Formula  Symmetry  System  Method  Result  experiment
ZrMn5P3  P21/m  -  r²SCAN  Zr 4d PDOS at E$_F$ (states/eV/Zr atom) 0.56; Mn 3d PDOS at E$_F$ (states/eV/Mn atom) 0.57; P 3p PDOS at E$_F$ (states/eV/P atom) 0.11  -
Ca$_2$LiSi$_3$  Pnnm  -  r²SCAN  Re ε$_r$ at 633 nm wavelength 11; imaginary dielectric function ε$_2$(633 nm) 13  -
N$_2$Sr$_2$Zn  I4/mmm  -  r²SCAN  in-plane (ab) hole effective mass 0.75 mₑ  -
O$_3$VY  C2/c  -  r²SCAN+U  max. atomic-sphere spin moment m$_s$ 1.48 μB; energy of the most stable non-altermagnetic spin configuration with respect to the most stable altermagnetic one -6.1 meV per magnetic atom  O3VY (distorted perovskite, below 71 K, Pnma): ordered moment = 1.6 μB (for V, neutron scattering)
F$_7$O$_5$V$_4$  P1  -  r²SCAN+U  ⟨q$_{Bader}$⟩(V) 2.33 e; ⟨q$_{Bader}$⟩(O) -0.88 e; ⟨q$_{Bader}$⟩(F) -0.70 e  -
FeMo$_2$NaO$_8$  C2/c  -  r²SCAN+U  hole eff. mass (6° from a) 9.2 mₑ; hole effective mass along b 10 mₑ  -
Cl$_4$NaTl  I4$_1$/a  -  r²SCAN+rVV10  conduction-band effective mass parallel to the ab plane 0.47 mₑ; c-axis electron effective mass 0.67 mₑ  -
AgSnTm  P-62m  Sn-119 Moessbauer spectrometry  r²SCAN  ⟨δ⟩ relative to CaSnO$_3$ or SnO$_2$ 1.70 mm/s  -
CsSmSnS$_3$  P2$_1$/m, No. 11  -  r²SCAN+rVV10  E$_f$ -1.6 eV per atom  -
Al$_4$CoMg  Pmma  -  r²SCAN  avg. Im ε$_{inter}$ for λ from 800 to 2500 nm 34  -
Lu2MgGe2  P4/mbm  -  r²SCAN  mean Lu Bader volume 16.9 Å³; mean Mg Bader volume 10.3 Å³; mean Ge Bader volume 30.1 Å³  -
CmIn  P4/mmm  -  r²SCAN  Re ε$_r$ at 633 nm wavelength -0.82; imaginary dielectric function ε$_2$(633 nm) 21  -
PtTa$_4$Zr$_9$  P6$_3$/mmc  -  r²SCAN  bare intraband plasma frequency ħω_p 1.86 eV; smallest principal Drude plasma energy ħω_p 1.61 eV; lowest plasmon energy 17.54 eV; Q$_{LSP}$ (−ε′/ε″) at 633 nm 0.25; solar absorptivity of the opaque material 36 %; visible light transmittance of a 10 nm film 23 %  -
GaGeMn$_2$  I4mm  -  r²SCAN  magnetic moment 0.0 μ_B/atom  -
K$_3$La$_2$SmTe$_6$  C2/m  -  r²SCAN+rVV10  hole effective mass along b 0.53 mₑ; effective mass of holes in the a direction 0.54 mₑ; out-of-plane hole effective mass (⊥ ab) 2.3 mₑ  -
IrPtRhY$_3$Zn$_3$  P-6  -  r²SCAN  Im ε$_{inter}$ at ħω = 3 eV 15; Im ε$_{inter}$ at ħω = 5 eV 6.7  -
MnZnGa  Cmcm  -  r²SCAN  nearest-neighbour Mn–Ga distance 2.65 Å; nearest-neighbour Mn–Zn distance 2.69 Å  -
LaNb$_6$Sn$_6$  P6/mmm  -  r²SCAN  absorption cross section per particle volume (C$_{abs}$/V) for a small sphere immersed in water, 400 to 700 nm 13 μm²/μm³; absorption cross section per particle volume (C$_{abs}$/V) for a small sphere immersed in water, 700 to 1350 nm 4.8 μm²/μm³  -
Au$_2$Mg$_3$PdY$_3$  P-62m  -  r²SCAN  spectral width of the hyperbolic regime 0.00 eV; avg. Im ε$_{inter}$ for λ from 800 to 2500 nm 38  -
Cl$_6$InSnY  P312  Sn-119 Moessbauer spectrometry  r²SCAN+rVV10  Sn isomer shift relative to CaSnO$_3$ or SnO$_2$ 4.37 mm/s; Mössbauer quadrupole splitting of tin -0.15 mm/s; Sn-site V$_{zz}$ 1.83 ×10²¹ V/m²; EFG asymmetry parameter η at the Sn site 0.00  -
AgCaLaMg  P4mm  -  r²SCAN  G-modulus 18.2 GPa; Young's modulus 46.7 GPa; Poisson's coefficient ν 0.28; density 4.49 g/cm³; hydrostatic bulk modulus 36.1 GPa; universal anisotropy 1.1  -
GeLi$_2$O$_5$V  P4/nmm  -  r²SCAN+U  in-plane (ab) hole effective mass 44 mₑ; effective mass of holes in the c direction 37 mₑ  -
ordered W$_{0.25}$Mo$_{0.75}$SeS  P-6m2  -  r²SCAN+rVV10  W-site V$_{zz}$ -15.1 ×10²¹ V/m²; EFG asymmetry parameter η at the W site 0.00  -
GaGe$_3$Ni$_4$Sc$_2$  P-4m2  -  r²SCAN  magnetic moment 0.1 μ_B/atom  -
TlCaMoCl6  P-31c  -  r²SCAN+U+rVV10  in-plane (ab) hole effective mass 6.3 mₑ; effective mass of holes in the c direction 6.3 mₑ  -
LiIn2PuI6  R3  -  r²SCAN+U  J$_s$ 0.14 T  -
Au2TiIn  Fm-3m  -  r²SCAN  plasma frequency ω$_p$ 3.84 eV; RMS Fermi velocity 5.28 ×10⁵ m/s; resistivity–mean free path product (ρλ) 18.5 ×10⁻¹⁶ Ω m²  -
ordered BaMg$_2$Sn$_{0.5}$Ge$_{1.5}$  P-4m2  -  r²SCAN  Ba-site V$_{zz}$ 4.08 ×10²¹ V/m²; EFG asymmetry parameter η at the Ba site 0.21; magnitude of the Ba quadrupole coupling constant 23.3 MHz; highest nuclear quadrupole resonance frequency of barium 11.7 MHz; Sn-site V$_{zz}$ -27.3 ×10²¹ V/m²; EFG asymmetry parameter η at the Sn site 0.00  -
Ag$_4$F$_7$Rh  C2/m  -  r²SCAN  conduction-band density-of-states effective mass 2.4 mₑ; effective density of states for electrons at room temperature 9.3e+19 per cm³; E$_{CB2}$ − E$_{CB1}$ 0.59 eV; effective mass (holes) 4.4 mₑ; density of states effective mass of holes 9.6 mₑ; 300 K effective density of valence-band states N$_V$ 7.5e+20 per cm³  -
BiO$_6$V$_2$  P-1  -  r²SCAN+U  second-order elastic constant C$_{11}$ 188 GPa; second-order elastic constant C$_{12}$ 81.5 GPa; second-order elastic constant C$_{13}$ 98.5 GPa; second-order elastic constant C$_{22}$ 185 GPa; second-order elastic constant C$_{23}$ 87.2 GPa; second-order elastic constant C$_{33}$ 235 GPa  -
AcCl$_6$Cs$_2$Rb  C2/m  -  r²SCAN+rVV10  VB1–VB2 splitting 0.00 eV  -
MnPt$_3$Si$_4$Y$_2$  P-4m2  -  r²SCAN  plasma frequency ω$_p$ 3.10 eV; RMS Fermi velocity 5.00 ×10⁵ m/s; resistivity–mean free path product (ρλ) 26.7 ×10⁻¹⁶ Ω m²; minimum plasma frequency 2.20 eV; maximum plasma energy ħω_p 3.47 eV; ρ$_{0λ}$ along the best axis 21.5 ×10⁻¹⁶ Ω m²  -